DFT results

Hf7N4Ta (P3m1, No. 156) by MACE-MPA-0 (machine-learned potential) (remark: without LO-TO splitting) -> highest phonon wavenumber at q = 0 (without LO–TO splitting) 462 1/cm
FeIrTi2 (P4/mmm, No. 123) by DFT (PBEsol) (remark: without LO-TO splitting) -> highest phonon wavenumber at q = 0 (without LO–TO splitting) 358 1/cm
MgPb2SSeTe (Cm, No. 8) by r2SCAN meta-GGA (remark: without LO-TO splitting) -> highest phonon wavenumber at q = 0 (without LO–TO splitting) 250 1/cm
Ga2SeSi (I-42d, No. 122) by PBEsol+D3 (remark: without LO-TO splitting) -> highest phonon wavenumber at q = 0 (without LO–TO splitting) 416 1/cm
F2TeZr (Pmmn, No. 59) by SevenNet-0 (machine-learned potential) (remark: without LO-TO splitting) -> highest phonon wavenumber at q = 0 (without LO–TO splitting) 339 1/cm
FeGa3Rh2 (P4/mmm, No. 123) by PET-OMat-S (machine-learned potential) (remark: without LO-TO splitting) -> highest phonon wavenumber at q = 0 (without LO–TO splitting) 252 1/cm
Mg5Sn2 (C2/m, No. 12) by PET-OMAD-S (machine-learned potential) (remark: without LO-TO splitting) -> highest phonon wavenumber at q = 0 (without LO–TO splitting) 240 1/cm
lithium triniobate (P21/c, No. 14) by DFT (PBEsol) (remark: without LO-TO splitting) -> highest phonon wavenumber at q = 0 (without LO–TO splitting) 887 1/cm
CuMo3 (Pm-3n, No. 223) by EAM (force field) (remark: without LO-TO splitting) -> highest phonon wavenumber at q = 0 (without LO–TO splitting) 350 1/cm
Co2PdPt (P4/mmm, No. 123) by r2SCAN meta-GGA (remark: without LO-TO splitting) -> highest phonon wavenumber at q = 0 (without LO–TO splitting) 255 1/cm
GeMnRhTi (F-43m, No. 216) by BEEF-vdW (remark: without LO-TO splitting) -> highest phonon wavenumber at q = 0 (without LO–TO splitting) 253 1/cm
MoNb2Ta (Fm-3m, No. 225) by r2SCAN meta-GGA (remark: without LO-TO splitting) -> highest phonon wavenumber at q = 0 (without LO–TO splitting) 228 1/cm
MnPd3Zn4 (P4/mmm, No. 123) by MACE-MPA-0 (machine-learned potential) (remark: without LO-TO splitting) -> highest phonon wavenumber at q = 0 (without LO–TO splitting) 198 1/cm
B2Cr2Pt (Immm, No. 71) by DFT (PBEsol) (remark: not the ground state; doubtful; without LO-TO splitting) -> highest phonon wavenumber at q = 0 (without LO–TO splitting) 934 1/cm
NpSSb (P4/nmm, No. 129) by PET-OMat-S (machine-learned potential) (remark: without LO-TO splitting) -> highest phonon wavenumber at q = 0 (without LO–TO splitting) 260 1/cm
Cr4HfSe8 (P-3m1, No. 164) by SevenNet-l3i5 (machine-learned potential) (remark: without LO-TO splitting) -> highest phonon wavenumber at q = 0 (without LO–TO splitting) 289 1/cm
Nb4Ni3Rh5 (Pm, No. 6) by SevenNet-0 (machine-learned potential) (remark: without LO-TO splitting) -> highest phonon wavenumber at q = 0 (without LO–TO splitting) 299 1/cm
Ba2Cu2F2STe (P4mm, No. 99) by PET-MAD-S 1.6 (machine-learned potential) (remark: without LO-TO splitting) -> highest phonon wavenumber at q = 0 (without LO–TO splitting) 280 1/cm
Pd2Sn3 (P63/mmc, No. 194) by DFT (PBEsol) (remark: without LO-TO splitting) -> highest phonon wavenumber at q = 0 (without LO–TO splitting) 188 1/cm
CuNb8 (I4/mmm, No. 139) by DFT (PBEsol) (remark: without LO-TO splitting) -> highest phonon wavenumber at q = 0 (without LO–TO splitting) 217 1/cm
Al2GaN5Sc2 (R-3m, No. 166) by PBEsol0 (remark: without LO-TO splitting) -> highest phonon wavenumber at q = 0 (without LO–TO splitting) 793 1/cm
rubidium hexafluoroiridate(V) (R-3m, No. 166) by SevenNet-0 (machine-learned potential) (remark: without LO-TO splitting) -> highest phonon wavenumber at q = 0 (without LO–TO splitting) 598 1/cm
BeCd4Te5 (I-4, No. 82) by DFT (PBEsol) (remark: without LO-TO splitting) -> highest phonon wavenumber at q = 0 (without LO–TO splitting) 425 1/cm
Al8P5Sb3 (Amm2, No. 38) by PET-OMat-S (machine-learned potential) (remark: without LO-TO splitting) -> highest phonon wavenumber at q = 0 (without LO–TO splitting) 415 1/cm
HgPb5Se3Te3 (P3m1, No. 156) by MACE-MPA-0 (machine-learned potential) (remark: without LO-TO splitting) -> highest phonon wavenumber at q = 0 (without LO–TO splitting) 151 1/cm
Li2MnScSe4 (P2/m, No. 10) by PET-OMat-S (machine-learned potential) (remark: without LO-TO splitting) -> highest phonon wavenumber at q = 0 (without LO–TO splitting) 280 1/cm
Sb3GaS4Te2 (Cm) by PET-OMAD-S (machine-learned potential) (remark: without LO-TO splitting) -> highest phonon wavenumber at q = 0 (without LO–TO splitting) 352 1/cm
carbon dioxide (Pnma, No. 62), at a pressure of 2 GPa by HSE06+D3 (remark: without LO-TO splitting) -> highest phonon wavenumber at q = 0 (without LO–TO splitting) 2492 1/cm; vs expt.: CO2 (alpha-CO2 (cubic), Pa-3): highest zone-centre phonon = 2344 cm⁻¹ (film, 65 K, infrared transmission spectroscopy)
Ga2HgSe2Te2 (P1, No. 1) by DFT (PBEsol) (remark: without LO-TO splitting) -> highest phonon wavenumber at q = 0 (without LO–TO splitting) 239 1/cm
Cu3Rh5 (Cmmm, No. 65) by DFT (PBEsol) (remark: without LO-TO splitting) -> highest phonon wavenumber at q = 0 (without LO–TO splitting) 251 1/cm
CaF6InV (P312, No. 149) by PET-OMat-S (machine-learned potential) (remark: without LO-TO splitting) -> highest phonon wavenumber at q = 0 (without LO–TO splitting) 476 1/cm
MnS4Y2 (Fd-3m, No. 227) by PET-OMat-S (machine-learned potential) (remark: without LO-TO splitting) -> highest phonon wavenumber at q = 0 (without LO–TO splitting) 317 1/cm